Computed values

crystal & symmetry & case & experimental value & theory & remark & result \\
\hline
potassium palladium cobalt sulfide (K$_2$Pd$_2$CoS$_4$) & Fmmm & (110) facet, film thickness 5.3 Å & - & LDA & doubtful: it includes the strain energy of another functional's geometry & surface energy 0.9 J/m² \\
yttrium nickel antimonide (YNi$_4$Sb$_2$) & P4$_2$/mnm & (100) facet, film thickness 11.1 Å & - & r2SCAN+rVV10 & doubtful: the cells may differ in a second way, such as a distortion that only some of them made, so their differences needn't come from the stated change & surface energy 1.4 J/m² \\
lanthanum copper sulfide (LaCu$_3$S$_3$) & R$\bar{3}$ & - & - & N12 & - & calculated widest DOS gap near the Fermi level E$_F$ 1.587 eV; calculated HOMO-LUMO gap 1.587 eV \\
MoWVReTe$_8$ & Cm & - & - & rev-vdW-DF2 & - & formation energy -0.2 eV/atom \\
Ir$_2$In$_5$ intermetallic & - & (001)-oriented slab, ≈11 Å thick, In → Zn substitution at the outermost In sites & - & r²SCAN & - & workfunction 4.4 eV \\
calcium ruthenium iridium silicide (CaRuIrSi$_2$) & I$\bar{4}$m2 & - & - & PET-OMat-S (machine-learned potential) & - & Hill shear modulus 74.67 GPa; Hill-averaged Young's modulus 187.4 GPa; stiffness matrix element C11 242.5 GPa; stiffness matrix element C12 89.95 GPa; stiffness matrix element C13 80.46 GPa; stiffness matrix element C33 176.7 GPa \\
Pt$_2$CuGa intermetallic & I4/mmm & (100) facet, film thickness 9.9 Å & - & HSE06 & doubtful & density of states N(E) averaged over approximately E$_F$ ± 0.2 eV 0.251 states/eV per atom \\
LiBa$_3$SrBi$_3$O$_{12}$ & R$\bar{3}$m & - & - & r²SCAN & - & CBM effective mass 0.32 m₀ \\
HfTaFe2Ga10 & I4/mmm & - & - & PBEsol+DMFT & - & maximum long-time d-shell magnetic moment in the paramagnetic phase 0.243 Bohr magnetons; instantaneous d-shell moment (maximum over sites) 1.696 Bohr magnetons; effective mass enhancement 1.195 \\
tantalum sulfide (Ta$_5$S$_8$) & C2/m & ultrathin sheet, 1 layer thick & - & rev-vdW-DF2 & - & workfunction 5.9 eV \\
tin hafnium molybdenum sulfide (SnHf$_2$MoS$_8$) & C2/m & - & - & vdW-DF-cx & - & density of states N(E) averaged over approximately E$_F$ ± 0.4 eV 0.394 states/eV per atom \\
OsClBr$_3$ & Cc & neutral osmium-site vacancy, 30-atom host supercell, chemical potentials taken from the elemental phases & - & HSE06 & doubtful: it includes the strain energy of another functional's geometry & formation enthalpy 1.6 eV \\
indium sulfide (In$_3$S$_4$) & C2/m & - & In3S4 (Fd-3m): volume = 22.02 Å³/atom (diffraction) & rev-vdW-DF2 & - & V/N 22 A^3/atom \\
ordered Mo$_{0.75}$W$_{0.25}$ & Fm$\bar{3}$m & - & - & RPA@r2SCAN & - & ΔE$_{mix}$ vs. Im$\bar{3}$m Mo and Im$\bar{3}$m W 1.961 meV atom⁻¹ \\
Mo$_3$Cr$_4$ intermetallic & I4/mmm & (110) facet, film thickness 8.4 Å & - & PBEsol & - & workfunction 4.7 eV \\
potassium nitride (KN$_3$) & R$\bar{3}$m & (10$\bar{1}$0) facet, film thickness 10.7 Å & - & HSE06 & - & calculated E$_g$ 2.8 eV \\
CsLiCdTe2 & I-4m2 & (100) surface, 11.5 Å film & - & HSE06 & - & ⟨d$_{NN}$⟩ 2.978 angstrom; extent of the slab's atomic coordinates along the surface normal 9.792 angstrom; minimum atomic pair distance r$_{min}$ 2.631 angstrom \\
IrCo2Al & P4/mmm & (110) surface, 3.7 Å film & - & r²SCAN & - & net spin moment 1.2 μB per atom \\
Mg$_2$InBi intermetallic & Pmmn & (100) facet, film thickness 10.6 Å & - & HSE06 & doubtful: the cells may differ in a second way, such as a distortion that only some of them made, so their differences needn't come from the stated change & workfunction 3.6 eV \\
Mn$_4$Co$_8$Al$_2$SnSi & C2/m & - & - & SOGGA & - & density of states N(E) averaged over approximately E$_F$ ± 0.4 eV 0.501 states/eV per atom; spin polarization P close to the Fermi level 66.23 %; maximum atom-resolved spin moment 2.911 Bohr magnetons \\
YRhAl4Ge2 & R-3m & Co substituting for Rh, 1 in 4 & - & PBEsol & - & ΔE$_{sub}$ 1.1 eV \\
MnGe4Se5 & I4 & (110) surface, 12.3 Å film & - & PBEsol & - & surface energy 0.3 J/m² \\
YZnPS & R-3m & - & - & HSE06+D3 & - & lattice parameter a 4.015 angstrom; length of lattice vector c 37.67 angstrom; volumetric mass density 4.117 g/cm^3; ⟨d$_{NN}$⟩ 2.516 angstrom; mean interlayer distance 12.56 angstrom \\
KLiCrO4 & I-4 & (100) surface, 5.5 Å film & - & r²SCAN & - & surface energy 0.2 J/m² \\
zirconium tin platinum selenide (ZrSn$_2$PtSe$_8$) & C2 & - & - & BEEF-vdW & - & calculated E$_g$ 0.6 eV \\
anhydrous cadmium sulfate & Cmcm & - & - & LDA & - & calculated widest DOS gap near the Fermi level E$_F$ 2.949 eV; calculated HOMO-LUMO gap 2.949 eV \\
barium yttrium molybdenum oxide (Ba$_2$YMoO$_6$) & Fm$\bar{3}$m & - & - & PBEsol+DMFT & - & maximum long-time d-shell magnetic moment in the paramagnetic phase 0.691 Bohr magnetons; instantaneous d-shell moment (maximum over sites) 1.633 Bohr magnetons \\
magnesium zinc oxide (Mg$_2$ZnO$_3$) & P$\bar{3}$m1 & neutral interstitial hydrogen atom, 24-atom host supercell, chemical potentials taken from the elemental phases & - & PBEsol & doubtful & formation enthalpy 3.0 eV \\
NiAlNO (101) surface & P4/nmm & film thickness 15.6 Å & - & PET-OMAD-S (machine-learned potential) & - & surface energy 0.8 J/m² \\
Mn$_3$Fe$_4$ intermetallic & R3m & - & - & MACE-MPA-0 (machine-learned potential) & not the ground state & minimum optical phonon frequency ω$_{min}$ at the Γ point (imaginary modes negative) 46.59 cm^-1 \\
SrZn intermetallic & Pnma & (001) facet, film thickness 15.5 Å & - & WC & - & workfunction 2.7 eV \\
α-MoB$_2$ & P6/mmm & selenium-on-boron substitution, 1 of 16 replaced & - & r²SCAN & - & ΔE$_{sub}$ 5.6 eV \\